Calculated properties

tetragonal PbC$_4$O$_4$ (space group I4$_1$/amd) by HSE06 => lattice constant a 7.406 Å, c 10.36 Å; vs experiment: a = 7.284, c = 10.325 Å (SrADC type, tetragonal, 300 K, X-ray diffraction)
cubic Mg$_4$LaY (space group F$\bar{4}$3m), Y-site Ca ($\mathrm{Ca_{Y}}$), 1 out of 8 by r²SCAN => lattice constant a 8.683 Å, mean dopant-site bond length (CN = 16) 3.667 Å, change in cell volume per atom 0.492 %
monoclinic Ta$_2$NbMoCo$_{12}$ (space group C2) by PBEsol => lattice constant a 9.615 Å, cell length b 8.808 Å, c 5.085 Å
tetragonal Ti$_5$Si$_4$ (space group P4$_1$2$_1$2), Si-site Al ($\mathrm{Al_{Si}}$) (site 2 of 2), 1 out of 16 by r²SCAN => lattice constant a 6.705 Å, c 12.17 Å, mean dopant-site bond length (CN = 9) 2.690 Å, change in cell volume per atom 0.746 %
MgPd7Sb2As2 (space group C2/m), P substituting for As, 1 in 8 by r²SCAN => lattice constant a 5.509 Å, cell length b 5.510 Å, c 15.23 Å, mean dopant-site bond length (CN = 5) 2.336 Å, change in cell volume per atom -0.477 %
orthorhombic Ba$_2$Au$_3$CuAs$_4$ (space group C222), Au-site Cd ($\mathrm{Cd_{Au}}$) (5-fold site), 1 out of 9 by r²SCAN => lattice constant a 6.587 Å, cell length b 6.627 Å, c 10.43 Å, mean dopant-site bond length (CN = 5) 2.744 Å, change in cell volume per atom 1.029 %
trigonal TaB$_2$ (space group P$\bar{3}$m1), Ta-site Al ($\mathrm{Al_{Ta}}$), 1 out of 18 by r²SCAN => lattice constant a 3.079 Å, c 3.319 Å, mean dopant-site bond length (CN = 12) 2.399 Å, change in cell volume per atom -0.376 %
orthorhombic Sc$_6$FeZn$_5$ (space group Immm) by r²SCAN => lattice constant a 4.635 Å, cell length b 6.657 Å, c 13.86 Å, density ρ 5.067 g/cm3, avg. NN distance r$_{NN}$ 2.794 Å, shortest nearest-neighbor distance 2.740 Å
orthorhombic In$_4$P$_3$Sb (space group Pmm2), In-site Pb ($\mathrm{Pb_{In}}$) (next to 2 P and 2 Sb), 1 out of 16 by r²SCAN => lattice constant a 4.282 Å, cell length b 8.694 Å, c 6.065 Å, mean dopant-site bond length (CN = 4) 2.824 Å, change in cell volume per atom 1.254 %
monoclinic Sn$_7$Ge$_6$Si$_3$ (space group Pm) by r²SCAN => lattice constant a 5.951 Å, cell length b 4.245 Å, c 17.27 Å
hexagonal Pt$_2$SnSi$_2$ (space group P6$_3$/mmc) by r²SCAN => lattice constant a 4.057 Å, c 12.37 Å
RbGeVCl6 (space group P312) by r²SCAN => lattice constant a 6.522 Å, c 7.294 Å
tetragonal Nb$_5$Se$_4$ (space group I4/m), Nb-site Pt ($\mathrm{Pt_{Nb}}$) (12-fold site), 6.67% Pt-doped by r²SCAN => lattice constant a 10.00 Å, c 3.386 Å, mean dopant-site bond length (CN = 12) 2.908 Å, change in cell volume per atom -0.744 %
orthorhombic AgC$_4$N$_3$ (space group Ima2), C-site Ge ($\mathrm{Ge_{C}}$) (site 3 of 3), 1 out of 32 by r²SCAN+D3(BJ) => lattice constant a 7.942 Å, cell length b 9.648 Å, c 6.299 Å, avg. dopant–NN distance 1.693 Å, change in cell volume per atom 0.577 %
HfCo$_6$Zn$_5$, slab model of the (010) surface, approx. thickness: 12 Å, orientation: {110} (parent cubic basis) by PBEsol => lattice constant a 4.060 Å, cell length b 5.760 Å, avg. NN distance r$_{NN}$ 2.456 Å, separation of the outermost nuclei along the surface normal 10.40 Å
monoclinic Ge$_5$Si$_3$ (space group Pm), Si-site Ga ($\mathrm{Ga_{Si}}$) (site 2 of 3), 1 out of 24 by r²SCAN => lattice constant a 6.492 Å, cell length b 3.929 Å, c 6.801 Å, mean dopant-site bond length (CN = 4) 2.430 Å, change in cell volume per atom 0.176 %
Hf2TiTaN (space group P4/mmm) by r²SCAN => lattice constant a 4.475 Å, c 4.111 Å
cubic Au$_3$Cu (space group Pm$\bar{3}$m), Au-site Cr ($\mathrm{Cr_{Au}}$), 4.17% Cr-doped by PBEsol => lattice constant a 3.969 Å, mean dopant-site bond length (CN = 12) 2.773 Å, change in cell volume per atom -0.443 %
rhombohedral Y$_2$MnSnO$_6$ (space group R3) by r²SCAN => lattice constant a 5.586 Å, c 14.51 Å
orthorhombic Al$_6$P$_2$As$_3$Sb (space group Pmm2) by r²SCAN => lattice constant a 4.028 Å, cell length b 4.028 Å, c 17.06 Å
Co2AuTe4 (space group I41/amd) by r²SCAN => lattice constant a 7.717 Å, c 10.91 Å
monoclinic Ba$_3$In$_2$As$_4$ (space group C2/m) by r²SCAN => lattice constant a 15.09 Å, cell length b 4.480 Å, c 10.27 Å
trigonal BaZn$_2$Bi$_2$ (space group P$\bar{3}$m1) by r²SCAN => lattice constant a 4.709 Å, c 8.111 Å
trigonal MgCd$_2$SSe$_2$ (space group P3m1) by PBEsol => lattice constant a 3.885 Å, c 9.513 Å, density ρ 5.863 g/cm3, avg. NN distance r$_{NN}$ 2.723 Å, shortest nearest-neighbor distance 2.647 Å
trigonal Sn$_4$Ge$_5$Si$_7$ (space group P3m1) by r²SCAN => lattice constant a 4.084 Å, c 27.00 Å
cubic MgAgP (space group F$\bar{4}$3m) by r²SCAN => lattice constant a 6.095 Å
In2GaP2Sb (space group I-4m2) by r²SCAN => lattice constant a 4.209 Å, c 18.02 Å
chalcopyrite CuGaSe2 (space group I-42d), W substituting for Ga, 1 in 8 by r²SCAN => lattice constant a 5.607 Å, c 11.16 Å, mean dopant-site bond length (CN = 4) 2.433 Å, change in cell volume per atom 0.509 %
Sn2PtS6 (space group C2/m) by HSE06+D3 => lattice constant a 13.37 Å, cell length b 3.608 Å, c 8.488 Å, density ρ 5.252 g/cm3, avg. NN distance r$_{NN}$ 2.449 Å, β angle of the conventional unit cell 105.2 °
orthorhombic MoPtNi$_2$ (space group Pnma) by r²SCAN => lattice constant a 9.258 Å, cell length b 4.305 Å, c 5.149 Å
tetragonal FePt$_3$ (space group P4/mmm), Fe-site Ta ($\mathrm{Ta_{Fe}}$), 1 out of 8 by PBEsol => lattice constant a 3.877 Å, c 3.849 Å, mean dopant-site bond length (CN = 12) 2.742 Å, change in cell volume per atom 1.080 %
rhombohedral InCrO$_2$ (space group R$\bar{3}$m) by PBEsol => lattice constant a 2.983 Å, c 19.63 Å